Within r2SCAN+rVV10//rev-vdW-DF2, CH4 on the Al-terminated (110) surface of Al3Ti (remark: the same calculation in rev-vdW-DF2 missed its lab check) is found to have an adsorption energy (negative if bound) of -0.13 eV.

one F atom replacing one O atom in amorphous In-Ga-Zn oxide (In:Ga:Zn atomic ratio 5:1:3) (at an O site originally bonded to Ga at 1.92 Å, Zn at 2.14 Å, In at 2.26 Å, In at 2.28 Å) was studied in HISS (remark: a learned potential made the glass; not checked against measurements; one site in one model), where its reaction energy of filling the O vacancy (negative if favourable) (from ½F2, charge 0 when empty and +1 when filled, Fermi level at the conduction band minimum) equals -5.14 eV and its reaction energy of filling the O vacancy (negative if favourable) (from ½F2, charge +2 when empty and +1 when filled, Fermi level at the conduction band minimum) equals -5.09 eV.

A Cl atom (bonded to 3 Ru of the surface) of reacted SiMe3Cl (split into C3H9Si (on Ru) and Cl (on Ru)) on adsorbate-free Ru(0001) (coverage 0.99 per nm²) was studied in r2SCAN ΔSCF on r2SCAN+rVV10 geometries (remark: its lab check passed, but had no case like this; other products may be lower), where its core-level Cl 2p3/2 binding energy (from the Fermi level, calibrated to one measured line) equals 198.92 eV.

Within r2SCAN+rVV10, the ligand transfer F* + BCl3 → Cl* + BFCl2, which hands Cl to a top Hf atom (originally bonded to 6 F) on amorphous HfF4 (1.39 nm² cell) (remark: not checked against measurements; one site of one small amorphous model) is found to have an adsorption energy before reaction (negative if bound) of -0.68 eV, a reaction energy (from the separated reactants to the separated products) of -0.42 eV, a reaction energy (from the separated reactants to the adsorbed products, before desorption) of -0.74 eV and a desorption energy of the gaseous product of 0.32 eV.

Within harmonic transition-state theory on optB88-vdW//rev-vdW-DF2, the decomposition of the BO adsorbate to B and O adatoms on molybdenum (321) (remark: the same calculation in rev-vdW-DF2 missed its lab check on barriers) is found to have a log10 of the forward rate constant in s⁻¹ (200 °C) of 3.3, a log10 of the forward rate constant in s⁻¹ (300 °C) of 5.0, a log10 of the forward rate constant in s⁻¹ (400 °C) of 6.1 and a log10 of the backward rate constant in s⁻¹ (300 °C, per site at unit coverages) of 5.9.

Within RPBE, the MnP-type NiSi(010) / about 5 Å of melt-quenched TaN / MnP-type NiSi(010) junction (the lowest in energy of 3 small samples, listed from the bottom up, close-packed rows parallel) (remark: the same calculation in r2SCAN missed its lab check; a learned potential made the glass; the film has reacted with the leads) is found to have a rigid work of separation (at the weakest rigid cut) of 2.86 J/m², a relaxed work of separation (at the weakest rigid cut) of 1.85 J/m², a rigid work of separation (between the lower NiSi and the TaN) of 2.99 J/m² and a rigid work of separation (between the TaN and the upper NiSi) of 2.86 J/m².

The exchange of a solute V atom with a neighboring Au vacancy in Au (No. 225) (2.92 Å jump with fractional vector 0, 0.5, 0.5) was studied in GGA-PBEsol (remark: not checked against measurements; sensitive to the k-points; not relaxed in its magnetic state), where its energy barrier equals 0.99 eV.

Within r²SCAN, an O atom (bonded to 2 In and 1 Zn; 2.72 Å from the defect) at interstitial H (charge -1; as H on metal; nearest metals Zn at 1.7 Å, Ga at 1.9 Å, In at 3.0 Å, In at 3.3 Å and Zn at 3.4 Å) in a-InGaZnO4 (remark: not checked against measurements; a learned potential made the glass; usually not the lowest form at this charge; without the cell's charged background, about 0.2 eV higher per unit of positive charge; with the core hole its sign may differ) is found to have an initial-state O 1s binding-energy shift (relative to its element's mean in the defect-free film) of -0.56 eV and an initial-state O 1s binding-energy shift (relative to the same atom without the defect) of -0.16 eV.

A Ga atom (bonded to 6 O; 2.56 Å from the defect) at an O vacancy holding two H (charge +2; as one H on metal and a hydroxyl; the missing O was bonded to 3 Ga; nearest metals Ga at 1.8 Å, Ga at 2.4 Å, Ga at 2.8 Å, Ga at 2.9 Å and Ga at 3.1 Å) in In-Ga-Zn oxide (amorphous, 1:4:1 metal atomic ratio) was studied in r²SCAN (remark: not checked against measurements; a learned potential made the glass; without the cell's charged background, about 0.2 eV higher per unit of positive charge; with the core hole its sign may differ), where its initial-state Ga 1s binding-energy shift (relative to its element's mean in the defect-free film) equals -0.23 eV and its initial-state Ga 1s binding-energy shift (relative to the same atom without the defect) equals 0.28 eV.

Within r²SCAN, an H atom (neighbours Ga at 1.55 Å (which has 3 O); nearest O at 2.65 and 2.82 Å) at an O vacancy holding one H (charge 0; as H on metal; the missing O was bonded to 3 Ga; nearest metals Ga at 1.7 Å, Ga at 1.9 Å, Ga at 2.1 Å, Zn at 2.6 Å and Zn at 3.4 Å) in a-GaZnO (Ga:Zn = 1:2) (remark: not checked against measurements; a learned potential made the glass; it may ionize in a larger cell; this form is never the stable one in HSE06) is found to have an isotropic ¹H hyperfine coupling of 57.1 MHz, a principal ¹H hyperfine value (smallest in size) of 54.1 MHz, a principal ¹H hyperfine value (middle in size) of 55.3 MHz and a principal ¹H hyperfine value (largest in size) of 61.9 MHz.

gaseous SrF2 was studied in PBE0-D3(BJ), where its Sr-F distance (centre to ligand) equals 2.111 Å, its intrinsic atomic orbital charge on the central Sr equals 1.93 e and its Bader charge on the central Sr equals 1.69 e.

Within PBEsol (partly with r2SCAN force constants) + T-matrix and Boltzmann transport, P_O in bixbyite In2O3 (charge +1, P relaxed off the site, no free-carrier scattering) (remark: the same calculation in r2SCAN missed its lab check on dopants that give free carriers; the defect's scattering is probably a little low) is found to have a lattice thermal conductivity at 300 K (1e17 defects/cm³) of 12.8 W/(m K), a lattice thermal conductivity at 300 K (1e18 defects/cm³) of 12.7 W/(m K), a lattice thermal conductivity at 300 K (1e19 defects/cm³) of 12.2 W/(m K), a lattice thermal conductivity at 300 K (1e20 defects/cm³) of 9.52 W/(m K) and a lattice thermal conductivity at 300 K (1e21 defects/cm³) of 5.08 W/(m K).

The reaction La* + 3 F* + 3 SiH4(g) → La vacancy + LaH3(g) + 3 SiH3F(g) at a top La atom (originally bonded to 9 F) on (0001) LaF3 (1.33 nm² cell) was studied in r2SCAN+rVV10 (remark: this method missed its lab check on which materials etch), where its overall reaction energy per atom removed equals 10.51 eV.

Within harmonic transition-state theory on RPBE//rev-vdW-DF2, the reaction Ti(N(CH3)2)2Cl2* + SiCl3* → Ti(N(CH3)2)2Cl* + SiCl4* on Si-terminated C54-TiSi2(111) (remark: further bonds break past the saddle) is found to have a log10 of the forward rate constant in s⁻¹ (200 °C, per site at unit coverages) of -4.3, a log10 of the forward rate constant in s⁻¹ (300 °C, per site at unit coverages) of -1.1, a log10 of the forward rate constant in s⁻¹ (400 °C, per site at unit coverages) of 1.1 and a log10 of the backward rate constant in s⁻¹ (300 °C, per site at unit coverages) of 2.5.

one N atom replacing one O atom in amorphous In-Ga-Zn oxide (In:Ga:Zn atomic ratio 2:1:1) (at an O site originally bonded to Zn at 1.91 Å, Zn at 1.95 Å, In at 2.18 Å, In at 2.28 Å) was studied in HSE06 (relaxed in HSE06) (remark: a learned potential made the glass; not checked against measurements, and a related check on crystals missed; one site in one model), where its transition level below conduction band (+1/0) equals 0.98 eV, its transition level below conduction band (0/-1) equals 0.74 eV, its transition level above valence band (+1/-1) equals 1.66 eV, its transition level above valence band (+1/0) equals 1.54 eV and its transition level above valence band (0/-1) equals 1.78 eV.

Within r²SCAN, H_i–V_As in CuAu-type InGaAs2 (In and Ga in alternate (001) planes (the real alloy is mostly random), charge 0, Cs symmetry, atom: the defect's H, with 1 Ga as neighbours) (remark: the structure may be metastable in r2SCAN) is found to have an on-site force constant (stiffest axis, with all other atoms held) of 12.9 eV/Å², an on-site force constant (middle axis, with all other atoms held) of 0.95 eV/Å², an on-site force constant (softest axis, with all other atoms held) of 0.86 eV/Å² and a harmonic zero-point energy with H less that with D of 51 meV.

V_C–Ti_Si in 4H-SiC (4H polytype, charge +1, spin 1/2, on the hexagonal site of C and the quasi-cubic site of Si, about Cs symmetry, nucleus: Ti with 3 C at 2.00 to 2.13 Å, part of the defect and with the most spin) was studied in DD-PBE0 on HSE06 geometries (remark: not checked against measurements), where its quadrupole coupling eQVzz/h of ⁴⁷Ti equals 13.0 MHz.

An O atom (bonded to 2 In and 1 Ga; 3.69 Å from the defect) at an O vacancy holding one H (charge -1; as H on metal; the missing O was bonded to 2 In and 1 Ga; nearest metals Ga at 1.6 Å, In at 1.9 Å, In at 2.3 Å, In at 3.2 Å and Zn at 3.3 Å) in In-Ga-Zn oxide (amorphous, 1:2:1 metal atomic ratio) was studied in LAK on r2SCAN geometries (remark: such values missed their lab check; a learned potential made the glass; metals trap two of the electrons, and in HSE06 such forms are almost never as stable as charge +1), where its quadrupole coupling C_Q of ¹⁷O equals 4.35 MHz.

An In atom (neighbours O at 2.11, 2.12, 2.14, 2.19 and 2.20 Å; nearest metal Ga at 2.91 Å; 2.12 Å from the defect) at an O vacancy (charge +1; the missing O was bonded to 1 In and 2 Ga; nearest metals Ga at 1.7 Å, In at 2.1 Å, Ga at 2.1 Å, Ga at 3.2 Å and In at 3.2 Å) in a-InGaO (In:Ga = 3:1) was studied in LAK on r2SCAN geometries (remark: a learned potential made the glass; this form is never the stable one in HSE06), where its net s spin on the atom (in its PAW sphere) equals 0.015 electrons, its net p spin on the atom (in its PAW sphere) equals 0.030 electrons and its net d spin on the atom (in its PAW sphere) equals 0.018 electrons.

Within PBEsol ΔSCF on r2SCAN geometries, Ta_Al in AlN (charge +2, atom: Al with 4 N at 1.85 to 1.96 Å, 3.1 Å from the defect) (remark: such values missed their lab check, which had only other elements) is found to have a core-level Al 2p binding-energy shift (relative to the perfect crystal) of 1.10 eV.

Within ωB97M-V//ωB97X-D3(BJ), gaseous SF (name: sulfur monofluoride) is found to have a S 3p share of the extra electron's orbital in the relaxed anion of 91 %, a F 2p share of the extra electron's orbital in the relaxed anion of 8 % and a root-mean-square radius of the extra electron's orbital in the relaxed anion of 1.4 Å.

When CaGe (Cmcm) is measured, a = 4.57, b = 10.832, c = 3.998 Å (single crystal, 200 K, single-crystal X-ray diffraction, on the paper's own axes). Within r²SCAN, CaGe (No. 63) (axes c < a < b) is found to have a lattice constant a of 4.558 Å, a lattice constant b of 10.786 Å and a lattice constant c of 4.006 Å.

Within PBEsol on HSE06 geometries, V_N–As_N in GaN (charge 0, spin 1/2, about Cs symmetry) is found to have a net spin on all the As atoms of 0.00 electrons, a net spin on all the Ga atoms of 0.61 electrons and a net spin on all the N atoms of 0.39 electrons.

(cyclopentadienyl)trimethoxohafnium adsorbed on Si(100)-(2×1):H with one H per dimer atom (1.18 nm² cell) was studied in r2SCAN+rVV10, where its shortest distance from the molecule's Hf to the surface's H equals 3.20 Å.

Within a collision-limit estimate on ωB97M-V//PBE0-D3(BJ), the gas-phase reaction Mo(NtBu)2Br2 → Mo(NtBu)2Br + Br (remark: not checked against measurements) is found to have a log10 of an upper bound on the high-pressure rate constant in s⁻¹ (200 °C) of -19.0, a log10 of an upper bound on the high-pressure rate constant in s⁻¹ (300 °C) of -12.6 and a log10 of an upper bound on the high-pressure rate constant in s⁻¹ (400 °C) of -8.1.

Within rev-vdW-DF2, the reaction Co(CO)(NO)* → Co(NO)* + CO* on Co/Si-terminated CoSi(100) precovered with 15.4 Si per nm² (1.17 nm² cell) (remark: this method puts whole depositions too far uphill; the surface itself rearranges; the layer rearranges into a higher form than its reference, and a lower one may exist) is found to have a reaction energy (each species adsorbed separately) of 0.07 eV.

a free-standing (100) film of 6 cation layers cut from monoclinic (P21/c) HfO2 (with 1 × (O replaced by NH) on each face per 27 Å² cell) was studied in HSE06 on r2SCAN+rVV10 geometries (remark: not checked against measurements; sensitive to the arrangement of H; the k-mesh can miss a band edge), where its ionisation energy (mean of both faces) equals 6.82 eV, its electron affinity (mean of both faces) equals 1.65 eV and its computed band gap (counting any surface states) equals 5.17 eV.

Within rev-vdW-DF2, the step in which adsorbed AlI3 and adsorbed CuI react to give adsorbed AlI4 and adsorbed Cu on Al-terminated θ-CuAl2(001) (remark: this method puts whole depositions too far uphill; an adsorbate has partly split; the surface itself rearranges) is found to have a reaction energy (each species adsorbed separately) of 0.25 eV.

Within r²SCAN, a free-standing 1.46 nm thick (100) film of PtAl (P213) (12 atomic layers, both faces Al/Pt-terminated and cut 0.92 Å above the next Al/Pt layer, 300 K, current along the more conductive in-plane <100> axis, by projection on atomic spheres) is found to have a share of the ballistic conductance (layer 1 from the top, Al/Pt) of 11.0 %, a share of the ballistic conductance (layer 2 from the top, Al/Pt) of 10.6 %, a share of the ballistic conductance (layer 3 from the top, Al/Pt) of 5.8 %, a share of the ballistic conductance (layer 4 from the top, Al/Pt) of 7.2 %, a share of the ballistic conductance (layer 5 from the top, Al/Pt) of 5.5 % and a share of the ballistic conductance (layer 6 from the top, Al/Pt) of 6.3 %.

Within rev-vdW-DF2, tBuOH adsorbed on bare NiSi(010), in the setting Pnma, whose b is the shortest axis (coverage 0.89 per nm², intact) (remark: the thin slab distorts; the surface is metastable, as it has a lower form) is found to have a shortest bond from adsorbate O to surface Si of 1.86 Å.

Within r2SCAN+rVV10//rev-vdW-DF2, the reaction CHCCHC* + O* → CCHCC* + OH* on Ir(211) (remark: not checked against measurements) is found to have a reaction energy (each species adsorbed separately) of 0.35 eV.

Within HISS, a regular Si-Si bond with added 2 H near the interface of Si4O5N2 on Si(001) (1.0 Å into the Si from interface 1) (remark: one site in one model; not checked against measurements) is found to have a passivation reaction energy (negative if exothermic) exchanging atoms with H2 molecules (Fermi level at mid-gap of Si) of -0.18 eV.